r2SCAN meta-GGA run on Y3Ir8Zn (R3m) finished: volume = 17.4 Å³ per atom
r2SCAN meta-GGA run on strontium indium sulfide (SrIn2S4) (Cmcm, #63) finished: volume = 22.8 Å³ per atom [observed: SrIn2S4 (Fddd): volume 25.66 Å³/atom (diffraction)]
r2SCAN meta-GGA run on FeTiB3 (Cmcm, #63) finished: volume = 8.4 Å³ per atom
r2SCAN meta-GGA run on AmTiO3Cl (C2/m) finished: volume = 15.7 Å³ per atom
r2SCAN meta-GGA run on MgCa2S3 (P-3m1, #164) finished: volume = 21.2 Å³ per atom
r2SCAN+rVV10 run on SnSrBa2O (Imma, #74) finished: volume = 30.5 Å³ per atom
r2SCAN+rVV10 run on C10H16BrCuN4S2 (C2/c) finished: volume = 10.8 Å³ per atom
r2SCAN+rVV10 run on K6MgS4 (P63mc) finished: volume = 29.1 Å³ per atom
r2SCAN meta-GGA run on Ir9CoNb2 (P4/mmm, #123) finished: volume = 14.4 Å³ per atom
r2SCAN+rVV10 run on K3LiPu2Se6 (C2/m) finished: volume = 28.6 Å³ per atom
r2SCAN meta-GGA run on InPt4Tb (F-43m, #216) finished: volume = 18.2 Å³ per atom
r2SCAN+rVV10 run on Y6AuTe3S2 (C2/m) finished: volume = 25.8 Å³ per atom